Simulation summary

DFT-PBEsol predicts that cristobalite-type BPO4 (I-4) (+0.5% biaxial strain in the (110) plane) has an isotropic aggregate V_P of 7.042 km/s, a polycrystalline shear wave velocity of 4.681 km/s and a Debye temperature from elastic wave velocities of 690.7 K.
DFT-PBEsol gives Hf3N4Zr (Pm-3m) an isotropic aggregate V_P of 6.413 km/s, a polycrystalline shear wave velocity of 3.671 km/s and a Debye temperature from elastic wave velocities of 538.4 K.
MACE-MPA-0 (machine-learned potential) gives LuS (Fm-3m) (on the lattice of LaS) an isotropic aggregate V_P of 2.524 km/s, a polycrystalline shear wave velocity of 1.362 km/s and a Debye temperature from elastic wave velocities of 154.0 K.
PET-OMAD-S (machine-learned potential) gives InNTi3 (Pm-3m) an isotropic aggregate V_P of 5.739 km/s, a polycrystalline shear wave velocity of 2.703 km/s and a Debye temperature from elastic wave velocities of 373.2 K.
DFT-PBEsol predicts that B1 barium sulfide (-1.6% biaxial strain in the (110) plane) has an isotropic aggregate V_P of 4.398 km/s, a polycrystalline shear wave velocity of 2.461 km/s and a Debye temperature from elastic wave velocities of 258.9 K.
DFT-PBEsol predicts that alpha-tin (Fd-3m) (-3% biaxial strain in the (001) plane) has an isotropic aggregate V_P of 3.663 km/s, a polycrystalline shear wave velocity of 1.947 km/s and a Debye temperature from elastic wave velocities of 200.4 K. In the lab, unstrained Sn (I41/amd) shows a longitudinal speed of sound of 3.32 km/s (298 K) and a transverse speed of sound of 1.67 km/s (298 K). In the lab, unstrained Sn (gray, Fd-3m) shows a Debye temperature of 210 K (calorimetric, low-temperature limit).
DFT-PBEsol gives HSeY (P-6m2) (+0.8% uniaxial strain along [11-20]) an isotropic aggregate V_P of 5.588 km/s, a polycrystalline shear wave velocity of 3.460 km/s and a Debye temperature from elastic wave velocities of 450.1 K.
DFT (LDA) gives oldhamite (calcium sulfide) an isotropic aggregate V_P of 6.795 km/s, a polycrystalline shear wave velocity of 4.041 km/s and a Debye temperature from elastic wave velocities of 478.9 K.
PET-OMAD-S (machine-learned potential) predicts that Cu2LiSi (Fm-3m) has an isotropic aggregate V_P of 5.456 km/s, a polycrystalline shear wave velocity of 2.915 km/s and a Debye temperature from elastic wave velocities of 430.0 K.
DFT-r2SCAN gives BaS4Sr3 (Pm-3m) an isotropic aggregate V_P of 4.989 km/s, a polycrystalline shear wave velocity of 2.931 km/s and a Debye temperature from elastic wave velocities of 314.1 K.
PET-OMAD-S (machine-learned potential) gives half-Heusler InLiSi an isotropic aggregate V_P of 4.783 km/s, a polycrystalline shear wave velocity of 2.837 km/s and a Debye temperature from elastic wave velocities of 345.0 K.
DFT-PBEsol predicts that Cu3Au-type Pd3Sn has an isotropic aggregate V_P of 4.827 km/s, a polycrystalline shear wave velocity of 2.418 km/s and a Debye temperature from elastic wave velocities of 322.5 K.
DFT-PBEsol gives Mg4AgAu3Sb4 (P-43m) an isotropic aggregate V_P of 3.706 km/s, a polycrystalline shear wave velocity of 1.763 km/s and a Debye temperature from elastic wave velocities of 209.3 K.
DFT-PBEsol predicts that rock-salt lead selenide (at 8 GPa) has an isotropic aggregate V_P of 3.818 km/s, a polycrystalline shear wave velocity of 1.984 km/s and a Debye temperature from elastic wave velocities of 225.3 K. As measured, PbSe (Fm-3m) at ambient pressure has a Debye temperature of 138 K (200 K, calorimetric). As measured, PbSe (NaCl type, Fm-3m) at ambient pressure has a longitudinal speed of sound of 3220 m/s, or 3.22 km/s and a transverse speed of sound of 1760 m/s.
DFT-PBEsol predicts that Rh4AlZn3 (Im-3m) has an isotropic aggregate V_P of 5.746 km/s, a polycrystalline shear wave velocity of 3.077 km/s and a Debye temperature from elastic wave velocities of 433.6 K.
PET-MAD-S 1.6 (machine-learned potential) predicts that fcc hafnium has an isotropic aggregate V_P of 2.929 km/s, a polycrystalline shear wave velocity of 1.449 km/s and a Debye temperature from elastic wave velocities of 171.6 K. When Hf (hcp, P63/mmc) is measured, the longitudinal speed of sound is 3671 m/s (293 K), the transverse speed of sound is 2 km/s and the Debye temperature is 256 K.
DFT-PBEsol gives ε-iron monosilicide (at 4 GPa) an isotropic aggregate V_P of 8.452 km/s, a polycrystalline shear wave velocity of 4.923 km/s and a Debye temperature from elastic wave velocities of 741.9 K. Measurements on FeSi (B20, P213) at ambient pressure find a Debye temperature of 680 K (from elastic constants).
PET-OMAD-S (machine-learned potential) predicts that half-Heusler NiSbSc (F-43m) has an isotropic aggregate V_P of 5.310 km/s, a polycrystalline shear wave velocity of 3.039 km/s and a Debye temperature from elastic wave velocities of 381.2 K.
PBEsol+D3(BJ) predicts that Li3Na5Te4 (P-43m) has an isotropic aggregate V_P of 3.504 km/s, a polycrystalline shear wave velocity of 1.886 km/s and a Debye temperature from elastic wave velocities of 209.1 K.
DFT-PBEsol gives Ca3NSb (Pm-3m) (+3.6% uniaxial strain along [001]) an isotropic aggregate V_P of 5.736 km/s, a polycrystalline shear wave velocity of 3.660 km/s and a Debye temperature from elastic wave velocities of 423.1 K.
DFT-PBEsol gives rock-salt CaO (Fm-3m) an isotropic aggregate V_P of 8.067 km/s, a polycrystalline shear wave velocity of 4.839 km/s and a Debye temperature from elastic wave velocities of 667.5 K. As measured, it has a longitudinal speed of sound of 8.094 km/s (300 K, isotropic average from elastic moduli), a transverse speed of sound of 4.88 km/s (rock salt, polycrystal) and a Debye temperature of 674.9 K (rock salt, single crystal, 298 K, from elastic constants, Hill average from single-crystal constants).
PET-OMAD-S (machine-learned potential) gives In2IrLi (Fm-3m) an isotropic aggregate V_P of 3.883 km/s, a polycrystalline shear wave velocity of 1.887 km/s and a Debye temperature from elastic wave velocities of 246.8 K.
rev-vdW-DF2 predicts that BN (F-43m) has an isotropic aggregate V_P of 15.97 km/s, a polycrystalline shear wave velocity of 10.51 km/s and a Debye temperature from elastic wave velocities of 1892 K. Measurements on it find a longitudinal speed of sound of 16420 m/s (zincblende, orientational average, from measured elastic moduli), a transverse speed of sound of 10780 m/s, or 10.78 km/s (zincblende, orientational average, from measured elastic moduli) and a Debye temperature of 1700 K (zincblende, derived from infrared spectrum, infrared spectroscopy).
DFT-PBEsol predicts that AlInP2 (P-4m2) (-0.8% uniaxial strain along [110]) has an isotropic aggregate V_P of 5.859 km/s, a polycrystalline shear wave velocity of 3.199 km/s and a Debye temperature from elastic wave velocities of 375.1 K.
DFT-PBEsol gives InP (indium phosphide) (+1% uniaxial strain along [111]) an isotropic aggregate V_P of 4.776 km/s, a polycrystalline shear wave velocity of 2.606 km/s and a Debye temperature from elastic wave velocities of 294.1 K. Experimentally, unstrained InP (F-43m) has a Debye temperature of 321 K. Experimentally, unstrained InP (zincblende, F-43m) has a longitudinal speed of sound of 5.13 km/s (300 K) and a transverse speed of sound of 3.103 km/s (300 K, one of two shear modes).
PET-OMAD-S (machine-learned potential) gives cubic barium stannate (at 10 GPa) an isotropic aggregate V_P of 6.678 km/s, a polycrystalline shear wave velocity of 3.818 km/s and a Debye temperature from elastic wave velocities of 533.8 K. Measurements on BaSnO3 (Pm-3m) find a longitudinal speed of sound of 6.37 km/s (at 95% of full density, at room temperature, by ultrasonic pulse-echo, on a polycrystal). Measurements on BaSnO3 (Pm-3m) at ambient pressure find a Debye temperature of 522 K (polycrystal, 95% dense, from elastic constants, ultrasonic pulse-echo sound speeds). Measurements on BaSnO3 (cubic, Pm-3m) find a transverse speed of sound of 3333 m/s (single crystal, 298 K, flux-grown).
PET-OMat-S (machine-learned potential) predicts that HfNiGe (F-43m) has an isotropic aggregate V_P of 4.970 km/s, a polycrystalline shear wave velocity of 2.864 km/s and a Debye temperature from elastic wave velocities of 370.8 K.
DFT-PBEsol gives I4KNa3 (Pm-3m) an isotropic aggregate V_P of 2.708 km/s, a polycrystalline shear wave velocity of 1.494 km/s and a Debye temperature from elastic wave velocities of 150.6 K.
PET-OMAD-S (machine-learned potential) predicts that Ag2AlLi (Fm-3m) has an isotropic aggregate V_P of 4.250 km/s, a polycrystalline shear wave velocity of 2.195 km/s and a Debye temperature from elastic wave velocities of 295.6 K.
DFT-PBEsol gives Al3Au2Ga (Pn-3m) an isotropic aggregate V_P of 4.407 km/s, a polycrystalline shear wave velocity of 2.142 km/s and a Debye temperature from elastic wave velocities of 273.0 K.
DFT-PBEsol predicts that rock-salt MgS (Fm-3m) (-3% uniaxial strain along [110]) has an isotropic aggregate V_P of 7.649 km/s, a polycrystalline shear wave velocity of 4.577 km/s and a Debye temperature from elastic wave velocities of 585.5 K.
PET-OMAD-S (machine-learned potential) predicts that B2 RuGa (Pm-3m) (on the lattice of RuAl) has an isotropic aggregate V_P of 5.672 km/s, a polycrystalline shear wave velocity of 2.959 km/s and a Debye temperature from elastic wave velocities of 417.6 K.